DFT results

With PET-OMat-S (machine-learned potential), we obtain for InTe (Pm-3m) a bulk modulus of 35 GPa. As measured, it has a bulk modulus of 90.2 GPa (8-coordinate, high-pressure phase). With PBE+U, we obtain for α-FeSO4 (uniaxial strain ∥ [100]: -1.2%) a net moment of 0.67 μB/atom. Calculations on Zn6S2Se3Te (P3m1) with Stillinger-Weber (force field) yield a bulk modulus of 86 GPa. Calculations on cubic TiS2 (Fd-3m) with GFN1-xTB (tight binding) yield a calculated band gap of 0.27 eV. Experimentally, TiS2 (C6, P-3m1) has an optical gap of 0.7 eV (298 K, Ti1+xS2, x near 0). With PBEsol, we obtain for ZrTa2C3 (P21/m) (-1% uniaxial strain along [001]) a volume of 11.4 Å³/atom. Calculations on Ge3C (P3m1) with PBEsol yield a density of states within about 0.2 eV of the Fermi level of 0.195 states/eV per atom. Calculations on V6SiAs (Pm-3) with PET-OMAD-S (machine-learned potential) yield a longitudinal speed of sound in a polycrystal of 6.841 km/s, a transverse speed of sound in a polycrystal of 3.775 km/s and an elastic Debye temperature of 537.5 K. Calculations on ZnSnO3 (R-3) (lattice parameters set to ZnGeO3 values) with PBE yield a mean distance to the nearest neighbour of 1.962 Å and a mean distance from the Sn site to its 6 nearest neighbours of 2.037 Å. Calculations on HgPbSSe (P3m1) with AM05 yield a mean electron mass of 0.10 m_e. With PBE, we obtain for Sr2NbTiO6 (P4/mmm) (uniaxial strain ∥ [001]: -2%) a density of states within about 0.2 eV of the Fermi level of 0.207 states/eV per atom, an energy relative to the unstrained cell of 4.985 meV/atom and a uniaxial stress, positive in tension of -6.370 GPa. With PBEsol, we obtain for Ba2TiRuO6 (Fm-3m) a density of states within about 0.2 eV of the Fermi level of 0.268 states/eV per atom, a spin polarisation near the Fermi level of -59.95 %, a shear modulus (Hill average) of 105.6 GPa, a Young's modulus (Hill average) of 266.2 GPa, an elastic constant C11 of 326.7 GPa and an elastic constant C12 of 114.4 GPa. Calculations on rocksalt HgTe (initial structure: rock salt) with PBEsol yield a bulk modulus of 60 GPa. When HgTe (zincblende, F-43m) is measured, the bulk modulus is 43 GPa. Calculations on α-Si3N4 (P31c) (-1% biaxial strain in the (0001) plane) with HSE06@PBE yield a calculated band gap of 6.33 eV. Experimentally, unstrained Si3N4 (P31c) has an optical gap of 5.6 eV (powder, diffuse reflectance edge). Calculations on Pb5S3Te2 (I4/mmm) ((110) plane strained biaxially by -0.75%) with PET-MAD-S 1.6 (machine-learned potential) yield an energy relative to the unstrained cell of 1.384 meV/atom and a mean in-plane stress, positive in tension of -0.990 GPa. With MACE-MPA-0 (machine-learned potential), we obtain for Ti12In2SnSi (P-6m2) an energy of formation of -0.24 eV/atom. Calculations on Pd3Au2CoSn2 (Pmm2) with PBEsol (remark: not the ground state) yield a density of 13.06 g/cm³, a mean distance to the nearest neighbour of 2.780 Å, a lattice constant a of 4.562 Å, a lattice constant b of 5.670 Å, a lattice constant c of 4.961 Å and a mean distance from the Co site to its 12 nearest neighbours of 2.818 Å.